## Ag2S3Si (No. 44)
PBEsol results
remark: doubtful: it relaxed to a cell whose proportions differ from the given one's by over 8%
volume: 20.4 Å^3/atom

## GaB2P3 (P3m1), +0.8% biaxial strain in the (0001) plane
WC results
volume: 14.5 Å^3/atom

## RhTaZr2 (No. 65)
HSE06 results
volume: 18.9 Å^3/atom

## AlF6Fr2Na (No. 225)
LDA+SOC results
volume: 15.6 Å^3/atom

## ordered GeS1.5Te0.5 (No. 6)
HSE06+D3(BJ) results
volume: 20.8 Å^3/atom

## ordered In0.75Ga0.25Te0.25S0.75 (No. 6), +1.5% biaxial strain in the (001) plane
r2SCAN+D3(BJ) results
volume: 25.6 Å^3/atom

## Al3Nb2TaTi3W3 (No. 44)
N12 results
volume: 16.0 Å^3/atom

## CoGaPtTi (No. 119), at 2 GPa
LDA results
volume: 12.9 Å^3/atom

## CaHfNi2 (P4/mmm)
r²SCAN results
volume: 17.9 Å^3/atom

## MgTe (Fm-3m), at 2 GPa
GAM results
volume: 26.5 Å^3/atom
lab value: MgTe (P63mc) at ambient pressure: volume 33.00 Å³/atom (diffraction)

## Al6Nb2Ni3Rh (No. 107), at 5 GPa
HSE06 results
volume: 13.2 Å^3/atom

## Co4MgZr (No. 216)
MS0 results
volume: 13.3 Å^3/atom

## BrCl2Cu2HgI (No. 1), +1.6% biaxial strain in the (001) plane
r²SCAN results
volume: 27.7 Å^3/atom

## PtRhRuV (No. 47)
optB88-vdW results
volume: 14.2 Å^3/atom

## Ni4RhTa (No. 216), +1.5% biaxial strain in the (001) plane
BLYP results
volume: 13.1 Å^3/atom

## LuScTi2O7 (C2)
AM05 results
volume: 13.6 Å^3/atom